DFT results

r²SCAN predicts that Ga2Al2SbAs3 (space group R3m) (remark: doubtful: it includes the strain energy of another functional's geometry) has a heat of formation of -0.45 eV per atom. GGA-PBEsol predicts that the (100) face of LiFeAs (space group P4/nmm) (film 7.6 angstroms in thickness) (remark: doubtful: it includes the strain energy of another functional's geometry) has a specific surface energy of 1.37 J m-2. GGA-PBE predicts that the (001) surface of BaNi2As2 (space group C2/m) (7.8 Å film) has a work function of 4.04 eV. DFT-LDA gives Cd-site Au (Au(Cd)) in ZrCd2 (space group Fd-3m) (site fraction 1/16) (remark: doubtful) a DOS within ~0.4 eV of EF of 1.074 states/eV per atom. rSCAN gives the (010) face of Al3AsSb2 (space group Imm2) (film 12.7 angstroms in thickness) (remark: doubtful: it includes the strain energy of another functional's geometry) a specific surface energy of 0.64 J m-2. SevenNet-l3i5 (machine-learned potential) predicts that a neutral vacant In site (Va(In)) (next to 10 In and 2 Sn) in In5Sn (space group R32) ((0001) biaxial strain ε = +2%, 24-atom cell, Sn-rich limit) has a defect formation energy of 0.16 eV. PBE+rVV10L gives the (110) surface of Pb3SeTe2 (space group I4/mmm) (6.3 Å film) a computed bandgap energy of 0.98 eV. GGA-PBEsol predicts that Sn substituting for Sc in rock-salt ScN (space group Fm-3m) (1 in 16) has a ΔE_sub of 4.82 eV. PET-OMat-S (machine-learned potential) predicts that Ti3MoN2 (space group Imm2) has a heat of formation of -1.10 eV per atom. HSE06@PBE predicts that Ga2Ge2O7 (space group C2/c) has a computed lowest direct bandgap of 4.289 eV. GGA-PBE predicts that Si substituting for Ge in HfZrGe2S2 (space group P4mm) (25% Si) (remark: doubtful) has a DOS within ~0.4 eV of EF of 0.218 states/eV per atom. GGA-PBEsol gives Pb2SSe (space group R-3m) a heat of formation of -0.54 eV per atom. PBE+D3(BJ) gives a 2D sheet of MoSeTe (space group R3m) (3-layer-thick film) an energy of cleavage of 0.68 J m-2. MS2 gives a 2D sheet of HfSe2 an E_vac − E_CBM of 5.03 eV. PET-MAD-S 1.6+D3(BJ) (machine-learned potential) predicts that the (100) face of ferroelectric orthorhombic ZrO2 (film 10.6 angstroms in thickness) has a specific surface energy of 1.72 J m-2. Measurements on ZrO2 (amorphous) find a mean surface energy of 0.5 J/m² (surface in air, drop solution calorimetry). r²SCAN predicts that the (11-20) face of Co2NiSi6 (space group P-3m1) (film 5.6 angstroms in thickness) has a DOS within ~0.2 eV of EF of 0.481 states/eV per atom. r²SCAN gives a neutral vacant Al site (Va(Al)) (next to 3 As and 1 P) in Al2PAs (space group P3m1) (36-atom host supercell) (remark: doubtful: the moment doesn't fit the electron count, so bands are partly filled on this k-mesh) a total spin moment ms of the cell of 1.221 μB and a maximum local spin moment of 0.269 μB. GGA-PBE predicts that the (100) face of Si3C2Ge (space group I-4m2) (film 4.9 angstroms in thickness) has a work function of 5.03 eV. GGA-PBEsol predicts that Mo substituting for Ta in Li2TaNbO6 (space group R3) (1 in 4) (remark: doubtful) has a maximum local spin moment of 0.364 μB. DFT-LDA predicts that orthorhombic V2O5 (space group Pmmn) (remark: doubtful: it includes the strain energy of another functional's geometry) has a heat of formation of -2.58 eV per atom. As measured, V2O5 (Pmmn) has a formation enthalpy of -373 kcal/mol, or -2.31 eV/atom (298 K). GGA-PBEsol predicts that a neutral vacant O site (Va(O)) in infinite-layer CaCuO2 (32-atom supercell, referenced to the pure elements) has a defect formation energy of 2.52 eV. PET-OMat-S (machine-learned potential) gives V3CN2 (space group P-3m1) a heat of formation of -0.84 eV per atom. GGA-PBEsol predicts that the (010) face of ScInN2 (space group C2/m) (film 6.5 angstroms in thickness) (remark: doubtful: it includes the strain energy of another functional's geometry) has a specific surface energy of 2.19 J m-2. PBE+D3 predicts that a sheet of rhombohedral Bi2Se3 (space group R-3m) (1 layer) has a computed lowest direct bandgap of 1.313 eV. When Bi2Se3 (tetradymite-type layered, R-3m) is measured, the optical gap is 0.52 eV (few layers, film, 6 layers, optical absorption).